First-principles data

rhombohedral AuCu4 (10-11) (#166), slab thickness = 9.2 Å
functional: vdW-DF-C09
remark: doubtful: it includes the strain energy of another functional's geometry
surface energy γ: 1.84 J/m2
experiment: Cu0.8Au0.2 (alloy): mean surface energy 1.16 J/m² (1123 K)

orthorhombic In3GaAlP5 (010) (#44), slab thickness = 6.0 Å
functional: DFT-r2SCAN
E_vac − E_VBM: 5.39 eV

orthorhombic Pd2Pt4Ge3 (#38)
functional: PET-OMat-S (machine-learned potential)
cell volume per atom: 15.8 Å^3/atom

ferroelectric LiTaO3 (#161), neutral Ta vacancy (V_Ta), 40-atom simulation cell
functional: DFT-PBE
remark: doubtful: the moment doesn't fit the electron count, so bands are partly filled on this k-mesh
net spin magnetization integrated over the cell: 1.524 μ_B
maximum atom-resolved spin moment: 0.453 μ_B

tetragonal CuInSe2 (#115)
functional: r2SCAN+rVV10
calculated electronic band gap: 0.00 eV
experiment: CuInSe2 (phase not stated): band gap 1.05 eV (direct, low temperature)

orthorhombic PtNiSi2 (010) (#26), slab thickness = 5.9 Å
functional: DFT-r2SCAN
D(E) averaged from about 0.2 eV below to about 0.2 eV above E_F: 0.617 states/eV per atom

monoclinic CoGe (#12)
functional: DFT-PBE
D(E) averaged from about 0.2 eV below to about 0.2 eV above E_F: 0.575 states/eV per atom

tetragonal Y2Sc3N5 (110) (#139), slab thickness = 9.3 Å
functional: DFT-PBEsol
E_vac − E_VBM: 3.26 eV

trigonal Sn2GeSeTe2 (#156), neutral Ge antisite on the Sn site (Ge_Sn) (next to 6 Te), 24-atom host supercell, chemical potentials taken from the elemental phases
functional: DFT-r2SCAN
E_form: 0.44 eV

tetragonal WO3 (#113), neutral W vacancy (V_W), 32-atom simulation cell, O-rich chemical potentials
functional: DFT (LDA)
E_form: 3.44 eV

PtPd5GeSi2 (P1), neutral Si vacancy (next to 8 Pd and 1 Pt), 27-atom cell, from the pure elements
functional: PET-MAD-S 1.6 (machine-learned potential)
E_form: 2.39 eV

rhombohedral In4GaSb5 (#160)
functional: DFT-PBE
lowest zone-centre optic mode frequency (negative when imaginary): 25.21 cm^-1

monoclinic InGaO3 (C2/m), (001) surface, 11.8 Å film
functional: DFT (LDA)
remark: doubtful: it includes the strain energy of another functional's geometry
surface energy γ: 1.62 J/m2

orthorhombic Pt10In2AsP (#47)
functional: DFT (LDA)
E_form: -0.41 eV/atom

trigonal ScAlN2 (11-20) (#156), slab thickness = 10.0 Å
functional: DFT (LDA)
electron affinity χ: 2.07 eV

rhombohedral Sn2GeSe6 (#148)
functional: PET-OMAD-S+D3(BJ) (machine-learned potential)
second-order elastic constant C44: 13.19 GPa
VRH Poisson's ratio: 0.334

tetragonal HfZr2TiO8 (#82)
functional: DFT-PBEsol
maximum zone-centre vibrational frequency of the computational cell: 730.3 cm^-1

scheelite-type CaMoO4 (I41/a), (001) surface, 8.5 Å film
functional: DFT-PBEsol
average nearest-neighbor distance ⟨d_NN⟩: 1.874 Å
extent of the slab's atomic coordinates along the surface normal: 7.492 Å
minimum atomic pair distance r_min: 1.752 Å

rhombohedral MgS2 (11-20) (#166), slab thickness = 5.9 Å
functional: DFT-r2SCAN
electron affinity χ: 3.53 eV

trigonal Hg2SSe (11-20) (#156), slab thickness = 8.5 Å
functional: DFT-HSE06
E_vac − E_VBM: 6.11 eV

tetragonal Hf2Au (#139), neutral Au vacancy (V_Au), -0.75% biaxial (001) strain, 27-atom supercell, Hf-rich conditions
functional: DFT-r2SCAN
E_form: 0.93 eV

trigonal InAl2P3 (#156)
functional: PET-OMat-S+D3(BJ) (machine-learned potential)
B_0: 80 GPa

rhombohedral In2CTe (#160), P dopant on a C site (P_C), 1 out of 7
functional: PET-OMAD-S (machine-learned potential)
energy of substitution: -2.99 eV

tetragonal Ga2AlAs3 (#119)
functional: DFT-PBE
cell volume per atom: 23.9 Å^3/atom

VSeTe (P-3m1), sheet, 1 layer
functional: PBE+D3(BJ)
maximum atom-resolved spin moment: 0.906 μ_B

orthorhombic In3PSb2 (#44)
functional: DFT-PBEsol
B_0: 49 GPa

V3GeN (Cmcm), C substituting for N, 1 in 6
functional: DFT-r2SCAN
cell parameter a: 3.035 Å
b lattice parameter: 10.02 Å
c-axis lattice parameter: 7.731 Å
doped-site bond distance d_avg, averaged over the 6 nearest neighbours: 2.011 Å
change in average atomic volume: 0.198 %

otavite (CdCO3) (#167), Ga dopant on a Cd site (Ga_Cd), doped with 25% gallium
functional: DFT-PBE
cell parameter a: 4.967 Å
c-axis lattice parameter: 16.62 Å
doped-site bond distance d_avg, averaged over the 6 nearest neighbours: 2.253 Å
change in average atomic volume: -1.870 %

rhombohedral TiCoGe2Si2 (#160), neutral native Ti interstitial (Ti_i), 24-atom simulation cell
functional: DFT-PBE
largest displacement magnitude among host-lattice atoms: 0.208 Å

monoclinic CaCd2C3N6 (010) (#12), slab thickness = 5.3 Å
functional: DFT (LDA)
electron affinity χ: 3.07 eV

orthorhombic GeS (#62), sheet, 2-layer-thick film
functional: LDA+SOC
calculated smallest valence-to-conduction band gap at the same k-point: 1.369 eV
experiment: bulk GeS (Pnma): smallest direct gap 1.59 eV (single crystal, 295 K, photoreflectance)

Sr2FeH6 (Fm-3m), neutral Fe vacancy, 36-atom cell
functional: DFT-r2SCAN
net spin magnetization integrated over the cell: 2 μ_B
maximum atom-resolved spin moment: 0.774 μ_B